Simulation summary

crystal	symmetry	system	functional	remark	result	measured
monoclinic ZnSn2MgO4	#6	neutral oxygen vacancy (V_O) (site 1 of 4), 32-atom supercell, elemental reference states	TM	doubtful: it includes the strain energy of another functional's geometry	defect formation energy 4.25 eV	-
helvine (Mn4Be3Si3O12S)	-	-	TASK	not the ground state	largest spin moment on one atom 4.609 μB	-
tetragonal Sn3AlZn4Sr2	#115	sodium replacing strontium (Na_Sr), 1 out of 8	DFT-HSE06	-	substitution energy 1.56 eV	-
tetragonal ordered Hf0.75Zr0.25C	#123	neutral interstitial hydrogen atom (H_i), 32-atom supercell, elemental reference states	DFT-PBEsol	-	defect formation energy 0.67 eV	-
C40 chromium disilicide	-	tin replacing chromium (Sn_Cr), 1 out of 9	BLYP	doubtful: it includes the strain energy of another functional's geometry	substitution energy 6.99 eV	-
Ba2In2O5	C2/m	(001) surface, 11.9 Å film	HISS	doubtful: it includes the strain energy of another functional's geometry	surface energy 1.11 J/m2	-
BiInO3	Pnma	-	rSCAN	-	calculated widest gap near the Fermi level 2.965 eV; calculated gap between filled and empty levels 2.965 eV	-
FeGe2	I4/mcm	-	OFR2	-	density of states within about 0.4 eV of the Fermi level 0.455 states/eV per atom; spin polarisation near the Fermi level -7.47 %; largest spin moment on one atom 1.529 μB	ordered moment = 1.2 μB (for Fe)
rhombohedral Al5Mo	#167	-	r2SCAN+SOC	-	density of states within about 0.4 eV of the Fermi level 0.243 states/eV per atom	-
MnTiO3	Pnma	-	SOGGA	not the ground state	calculated band gap 0.60 eV	-
ordered Hg0.5Zn0.5S	-	(100) slab, ~10 Å thick, indexed on the ordered crystal's axes, outermost S replaced by Te	DFT (LDA)	-	electron affinity 4.39 eV	-
monoclinic Y6SiTe3Se2	#12	-	DFT-HSE06	-	density of states within about 0.4 eV of the Fermi level 0.338 states/eV per atom	-
CaBi2O6	P-31m	(11-20) surface, 5.5 Å film	DFT-HSE06	-	ionization energy 8.35 eV	-
monoclinic CuGe2As3	#9	-	DFT-r2SCAN	-	lattice constant a 6.844 Å; lattice constant b 11.89 Å; lattice constant c 6.863 Å; density 5.463 g/cm³; mean distance to the nearest neighbour 2.372 Å; β of the conventional cell 109.2 °	-
monoclinic Ge2C	#4	-	SCAN+rVV10	-	density of states within about 0.4 eV of the Fermi level 0.103 states/eV per atom	-
rhombohedral Cu4BaP2	#166	-	DFT (LDA)	-	density of states within about 0.2 eV of the Fermi level 0.281 states/eV per atom	-
Pd2AgSn	Fm-3m	(110) surface, 6.8 Å film	DFT-HSE06	-	work function 4.54 eV	-
tetragonal Bi5Ba8Te	#82	antimony replacing bismuth (Sb_Bi) (site 2 of 2), 1 out of 10	r2SCAN+rVV10	doubtful: it includes the strain energy of another functional's geometry	substitution energy -0.29 eV	-
tetragonal Mo10B4AsP	#97	-	DFT-PBEsol	-	bulk modulus 289 GPa	-
LaCo5P3	Cmcm	As substituting for P (6-fold site), 1 in 12	r2SCAN+SOC	doubtful: it includes the strain energy of another functional's geometry	substitution energy 0.80 eV	-
orthorhombic AuScBaTe3	#63	(110) facet, 12.5 Å thick film	DFT (LDA)	doubtful: the cells may differ in a second way, such as a distortion that only some of them made, so their differences needn't come from the stated change	ionization energy 4.99 eV	-
hexagonal AuCr4GeC2	#187	antimony replacing chromium (Sb_Cr) (site 2 of 2), 1 out of 16	DFT-r2SCAN	doubtful: the cells may be in different spin or electronic states, so their differences needn't come from the stated change	substitution energy -1.31 eV	-
C15 V2Ta	#227	magnesium replacing tantalum (Mg_Ta), 1 out of 8	DFT-HSE06	-	density of states within about 0.4 eV of the Fermi level 0.701 states/eV per atom	-
cubic RhAgCs2F6	#225	-	DFT-HSE06	-	calculated band gap 3.69 eV	-
tetragonal Al4Ir5Hf	#123	silver replacing iridium (Ag_Ir) (13-fold site), 1 out of 20	r2SCAN+D3(BJ)-ATM	doubtful: it includes the strain energy of another functional's geometry	substitution energy 2.27 eV	-
monoclinic Sn3Ge3Si	#8	arsenic replacing tin (As_Sn) (site 5 of 6), 1 out of 18	optB88-vdW	doubtful: it includes the strain energy of another functional's geometry	substitution energy 0.33 eV	-
tetragonal ZnCuLa4	#123	neutral antisite lanthanum on the zinc sublattice (La_Zn), 24-atom supercell, elemental reference states	DFT-PBEsol	-	defect formation energy 1.20 eV	-
In5As3Sb2	C2/m	neutral Sb vacancy, 30-atom cell, from the pure elements	DFT-PBEsol	-	defect formation energy 0.17 eV	-
Pd3Se2	Cmcm	-	MACE-MPA-0 (machine-learned potential)	-	energy of formation -0.22 eV/atom	-
chalcopyrite silver gallium telluride	-	molybdenum replacing silver (Mo_Ag), 1 out of 8	DFT-r2SCAN	-	substitution energy 3.11 eV	-
monoclinic Ti5NaSe8	#12	-	DFT-r2SCAN	-	lattice constant a 19.00 Å; lattice constant b 3.597 Å; lattice constant c 9.025 Å	-
hexagonal Sn4Rh6La	#187	iridium replacing rhodium (Ir_Rh) (12-fold site), 1 out of 18	HSEsol	-	density of states within about 0.4 eV of the Fermi level 0.330 states/eV per atom	-